Computed values

Compound  Space group  System  Theory  Result  experimental value
SrHgIn2Ge  I4mm  -2.4% biaxial strain in the (110) plane  DFT (r2SCAN)  density of electronic states g(E) within roughly 0.2 eV on either side of the Fermi level 0.277 states/eV per atom; energy difference ΔE with respect to the unstrained lattice 5.703 meV per atom; average in-plane stress (tensile positive) -1.647 GPa  -
cobalt aluminide  R-3m, rhombohedral  -  TM  volume 11.2 A^3/atom  -
Ca₂MgH₆  P-3m1, trigonal  -  DFT (r2SCAN)  ΔEf -0.50 eV/atom  -
CaB₂SiO₆  R-3, rhombohedral  (11-20) in-plane biaxial strain of +2%  MACE-MPA-0 (machine-learned potential)  volume 10.0 A^3/atom  -
L10 NiPt  P4/mmm, tetragonal  -  DFT (PBEsol)  density of electronic states g(E) within roughly 0.2 eV on either side of the Fermi level 1.540 states/eV per atom; Fermi velocity averaged over the Fermi surface 3.243 10⁵ m/s; degree of spin polarisation around EF -42.32 %; maximum spin magnetic moment on a single atom 0.693 Bohr magnetons  Ni0.5Pt0.5 (alloy, Fm-3m): ordered moment 0.28 μB (for Ni, magnetic diffuse neutron scattering)
NiCuSn₄  P4/mmm, tetragonal  -  HISS  calculated band gap Eg 0.00 eV  -
ScSI  R-3m  on the lattice of YSI  TM  calculated min. direct gap 2.155 eV  -
ScInAl₂N₄  P2/m, monoclinic  under an applied pressure of 4 GPa  MS2  volume 9.9 A^3/atom  -
Au₆P₃Te₂Se  Cm, monoclinic  -  DFT (PBEsol)  lowest Γ-point phonon frequency excluding acoustic modes (imaginary reported as negative) 44.96 cm⁻¹  -
CdI2-type hafnium diselenide  -  applied [1-100]–[11-20] shear of +1.2%  HSE06+D3(BJ)  calculated min. direct gap 2.148 eV  unstrained HfSe2 (1T, P-3m1): smallest direct gap 2.02 eV (reflectivity)
Si₃Se₄  C2/m, monoclinic  -  hybrid DFT (HSE06)  density of electronic states g(E) within roughly 0.2 eV on either side of the Fermi level 0.248 states/eV per atom  -
PbTaO₃  Pm-3m, cubic  -  vdW-DF3-opt1  volume 13.2 A^3/atom  -